First-principles data

Crystal & Symmetry & System & Method & Remark & Result & experimental value \\
\hline
rhombohedral Hf$_{2}$Zr$_{2}$TiN$_{5}$ (hafnium zirconium titanium nitride) & R3m, No. 160 & lead atom occupying a hafnium lattice site (site 2 of 2), on 1 of 8 sublattice sites & r2SCAN+rVV10 & - & density of states within about 0.4 eV of the Fermi level 0.305 states/eV per atom & - \\
orthorhombic YSc$_{3}$In$_{2}$N$_{6}$ (yttrium scandium indium nitride) & Pmm2, No. 25 & neutral scandium-on-indium antisite (site 2 of 2), supercell size: 24 atoms & GGA-PBEsol & - & mean outward shift of the defect site's first shell of neighbours -0.059 Å; largest shift of a host atom 0.086 Å & - \\
trigonal GaInAsSb(11-20) surface & P3m1, No. 156 & 4.4-Å-thick slab & HSE & - & ionization potential 5.63 eV & - \\
Nb2W3Mo2 & R3m & neutral W-on-Mo antisite (next to 4 Nb and 4 W), 28-atom cell, from the pure elements & MACE-MPA-0 (machine-learned potential) & - & formation energy 0.08 eV & - \\
orthorhombic SnGeO$_{4}$ & Cmmm, No. 65 & - & revTPSS & - & computed smallest direct gap 1.173 eV & - \\
orthorhombic MgPbS$_{2}$ (magnesium lead sulfide) & Pmmn, No. 59 & (010) surface plane, 17.1-Å-thick slab & LDA & - & computed smallest direct gap 1.682 eV & - \\
beta-V$_{2}$O$_{5}$ & - & - & optB88-vdW & doubtful & mean electron effective mass 1.04 electron masses & - \\
matlockite (PbFCl) & - & (100) surface plane, 10.2-Å-thick slab & GGA-PBE & - & computed band gap 3.40 eV & bulk PbFCl (P4/nmm): band gap 5.2 eV (single crystal, reflection spectroscopy) \\
TiS & P-6m2 & (11-20) surface, 6.5 Å film & GGA-PBE & - & electron affinity 3.80 eV & - \\
GaAlBAs3 & P3m1 & - & r²SCAN & - & lattice constant a 3.807 Å; lattice constant c 9.464 Å; density 4.645 g/cm³; mean distance to the nearest neighbour 2.268 Å; shortest distance between two atoms 2.078 Å & - \\
rhombohedral Ti$_{4}$CN$_{3}$(11-20) surface & R-3m, No. 166 & 4.5-Å-thick slab & r²SCAN & - & density of states within about 0.2 eV of the Fermi level 0.396 states/eV per atom & - \\
Co & - & (111) film, about 10 Å thick, with Fe for the outermost Co & LDA & - & density of states at the Fermi level 1.370 states/eV per atom; spin polarisation near the Fermi level -38.02 %; largest spin moment on one atom 2.072 μB & - \\